When Al2 S1 Se2 (space group Cc) is calculated with DFT (r2SCAN), the formation energy per atom is -1.1 eV atom⁻¹.
We ran r2SCAN+rVV10 on Cd1 Ga1 Sb1 Te1 (space group R3m) and found that its mass density is 5.72 g/cm³, its energy above the convex hull of competing phases is 42 meV atom⁻¹ and its cohesive energy per atom is 2.73 eV atom⁻¹.
When Fe4Al3Si (space group I4/mmm) is calculated with DFT (r2SCAN), the mass density is 5.88 g/cm³, the energy above the convex hull of competing phases is 73 meV atom⁻¹, the cohesive energy per atom is 4.45 eV atom⁻¹ and the D(E_F) is 0.67 per eV per atom.
When Ca1 Cl2 Co4 O12 Te4 (space group C2/c) is calculated with r2SCAN+U+rVV10, the bulk modulus K is 43 GPa.
When lithium fluoride (LiF) is calculated with the RPA on formation and cohesion (on r2SCAN's orbitals), the random-phase-approximation (RPA) formation energy is -3.161 eV atom⁻¹ and the cohesive energy in the random-phase approximation is 4.24 eV atom⁻¹. Experimentally, LiF (Fm-3m) has a formation enthalpy of -616.9 kJ/mol (298 K, NIST-JANAF thermochemical tables) and a cohesive energy of 4.35 eV per atom (single crystal).
When Sn1 Ti3 (space group Pm-3m) is calculated with DFT (r2SCAN), the mass density is 5.91 g/cm³, the energy above the convex hull of competing phases is 41 meV atom⁻¹, the cohesive energy per atom is 4.63 eV atom⁻¹ and the D(E_F) is 0.84 per eV per atom. In the lab, Sn1 Ti3 (P63/mmc) shows a density of 6 g/cm³.
We ran r2SCAN+U on O8 Pb2 Ti3 (space group C2/m) and found that its bulk modulus K is 76 GPa.
When a (100) slab of G-phase Ta6Co16Ge7 is calculated with DFT (r2SCAN), the electron work function is 4.8 eV.
We ran DFT (r2SCAN) on a (101) slab of Na1 Pb2 S3 (space group Immm) and found that its electron work function is 5.1 eV.
We ran DFT (r2SCAN) on a (110) slab of Ir1 Zr4 (space group I4/m) and found that its specific surface energy is 1.6 J/m^2.
When C1 O5 Ti4 (space group C2/m) is calculated with DFT (r2SCAN), the net magnetic moment μ is 0.0 μB per atom.
When Ta2MoTc (space group Fm-3m) is calculated with DFT (r2SCAN), the bulk modulus K is 257 GPa.
We ran DFT (r2SCAN) on As1 La1 Te1 (space group Pnma) and found that its volume per atom is 29 A^3/atom. Experiment gives As1 La1 Te1 (Pnma) a volume of 28.05 Å³/atom (153 K, diffraction).
When a (210) slab of FeB-type LaCu is calculated with DFT (r2SCAN), the electron work function is 3.0 eV.
We ran hybrid DFT (HSE06) on H6 Mg2 Ru1 (space group Fm-3m) and found that its calculated E_g (direct) is 4.53 eV.
When Ti3GaC2 (space group P63/mmc) (double counting: fixed, bands: r2scan, kelvin: 600) is calculated with r2SCAN+DMFT at 600 K with a fixed double counting, the magnetic-ion share of the DMFT DOS at the gap edge where that share is smaller (0 if gapless or if a wide band sets the gap) is 0.00 %.
We ran DFT (r2SCAN) on ordered NiGe0.125Si0.875 (space group P-1) and found that its mass density is 6.35 g/cm³, its energy above the convex hull of competing phases is 12 meV atom⁻¹, its cohesive energy per atom is 5.06 eV atom⁻¹ and its D(E_F) is 0.26 per eV per atom.
When the (0001) surface of LaAlSi2 (space group P-3m1) is calculated with DFT (r2SCAN), the electron work function is 4.3 eV.
We ran r2SCAN+DMFT at 600 K with a fixed double counting and no 4f levels on trivalent Ce on Ce1 Ge5 Ru1 (space group I4/mcm) and found that its magnetic-ion share of the DMFT DOS at the gap edge where that share is smaller (0 if gapless or if a wide band sets the gap) is 0.00 %.
When Al1 C1 Hf3 (space group Cmcm) is calculated with DFT (r2SCAN), the bulk modulus K is 151 GPa.
When KLiSe (space group P4/nmm) is calculated with hybrid DFT (HSE06), the calculated bandgap energy is 3.6 eV.
We ran DFT (r2SCAN) on a (001) slab of Al1 P3 Si1 (space group Pnma) and found that its specific surface energy is 0.8 J/m^2.
When Al1 Ba1 La3 Mg1 O8 (space group Pmc21) is calculated with hybrid DFT (HSE06), the calculated E_g (direct) is 4.52 eV, the calculated electronic band gap E_g with SOC included is 4.42 eV, the mass density is 6.40 g/cm³ and the energy above the convex hull of competing phases is 47 meV atom⁻¹.
We ran r2SCAN+rVV10 on magnesium tetraboride (MgB4) (space group Pnma) and found that its volume per atom is 9 A^3/atom. Experiment gives MgB4 (Pnma) a volume of 9.04 Å³/atom (diffraction).